Simulation summary

Crystal, Space group, Case, Method, Remark, Result, experiment
(001)-oriented BN2Sc surface, "C2/m, monoclinic", 9.9 Å slab, BLYP, -, DOS within ~0.2 eV of E_F 0.128 states/eV per atom, -
HgMgSe3Zn, "P1, triclinic", -, PBEsol+D3(BJ), doubtful: it includes the strain energy of another functional's geometry, energy relative to the composition-weighted average of HgZn2Se3 and HgMg2Se3 in their Imm2 forms 6.147 meV atom⁻¹, -
GeS2Se2Sn, "Pm, monoclinic", "2D form, 1L", PBE+D3(BJ), doubtful, E_vac − E_CBM 5.70 eV, -
Ge2Sb2Te5, Cm, -, r²SCAN, -, V/N 31.8 Å³ per atom, -
(11-20)-oriented ordered Cd0.5Zn0.5O surface, "R3m, rhombohedral", 5.1 Å slab, PBE+D3(BJ), -, E_vac − E_CBM 4.58 eV, -
Cl6Cs2Ge, "Fm-3m, cubic", -, GGA-PBEsol, -, unit cell dimension a 10.16 Å; D_calc 3.487 g/cm3; average nearest-neighbor distance 2.599 Å; shortest interatomic distance 2.313 Å, "a = 10.21 Å, density = 3.45 g/cm³ ((NH4)2PtCl6 type, single crystal)"
(001)-oriented Au2GeK2Se4 surface, "Fddd, orthorhombic", 11.8 Å slab, WC, -, E_vac − E_CBM 3.24 eV, -
(100)-oriented ordered Cs0.5Rb0.5 surface, "P4/mmm, tetragonal", 17.4 Å slab, GGA-PBE, -, surface energy 0.08 J m-2, -
Li4Mg2SiSn, "Cmm2, orthorhombic", "neutral Si-site vacancy (VSi), 32-atom cell, μ_i = μ_i(pure element)", GGA-PBEsol, -, defect formation energy 1.77 eV, -
(010)-oriented ordered Hf0.5Zr0.5O2 surface, "P2_1/c, monoclinic", 4.8 Å slab, GGA-PBEsol, -, surface energy 1.24 J m-2, -
(100)-oriented AlBi3Ga2 surface, "I-4m2, tetragonal", 9.0 Å slab, GGA-PBE, -, calculated energy gap 0.17 eV, -
ZrSi2, Fddd, -, GGA-PBEsol, -, DOS within ~0.2 eV of E_F 0.335 states/eV per atom, -
CSn, "P6_3mc, hexagonal", "Ga replacing Sn (GaSn) (site 1 of 3), x_Ga = 16.7%", GGA-PBE, -, unit cell dimension a 3.555 Å; c-axis lattice parameter 17.44 Å; average distance from the dopant site to its 4 nearest neighbors 2.121 Å; relative variation of the volume per atom -3.270 %, -
AlN3Sc2, "Immm, orthorhombic", -, r²SCAN, -, bulk modulus K 225 GPa, -
InAl3As4, Cm, "(010) surface, 8.2 Å film", GGA-PBEsol, -, ionization potential (IP) 5.31 eV, -
rutile VO2, P42/mnm, "(100) surface, 4.5 Å film", DFT-LDA, -, E_vac − E_F 5.55 eV, VO2 (P21/c): work function = 4.81 eV
Al6NiPt3, "P3m1, trigonal", -, GGA-PBE, -, DOS within ~0.4 eV of E_F 0.216 states/eV per atom, -
(10-10)-oriented Al5InSb6 surface, "P31m, trigonal", 6.5 Å slab, DFT-LDA, -, calculated energy gap 0.51 eV, -
PtGe2, Pnnm, "(010) surface, 15.7 Å film", GGA-PBE, -, average nearest-neighbor distance 2.513 Å; separation of the film's two opposite outermost atomic planes 13.97 Å; shortest interatomic distance 2.472 Å, -
(110)-oriented zinc blende AlAs surface, "F-43m, cubic", 16.2 Å slab, PBE+D3(BJ), -, surface energy 0.96 J m-2, -
(010)-oriented AuCuSn2 surface, "Imm2, orthorhombic", 10.5 Å slab, MACE-MPA-0 (machine-learned potential), -, surface energy 0.76 J m-2, -
SiTa2, "I4/mcm, tetragonal", -, RPBE, doubtful: it includes the strain energy of another functional's geometry, formation enthalpy -0.54 eV atom⁻¹, formation enthalpy = -125.6 kJ/mol (298 K)
MnFe2Co, P2/m, "Ni substituting for Fe, 6.25% Ni", GGA-PBE, -, unit cell dimension a 2.463 Å; b lattice parameter 4.007 Å; c-axis lattice parameter 4.703 Å; average distance from the dopant site to its 8 nearest neighbors 2.473 Å; relative variation of the volume per atom 0.301 %, -
(100)-oriented ordered CdSe0.8Te0.2 surface, "I-4m2, tetragonal", 8.9 Å slab, GGA-PBE, -, ionization potential (IP) 5.50 eV, -